With PBEsol, we obtain for a two-dimensional crystal of Bi₂SSe₂ a ΔHf of -0.37 eV per atom.

Calculations on PbZrO3 [Amm2] with CHGNet 0.3.0 (machine-learned potential) yield a volume per atom of 15.3 Å³ per atom. When PbZrO3 (Amm2) is measured, the volume is 14.36 Å³/atom (diffraction).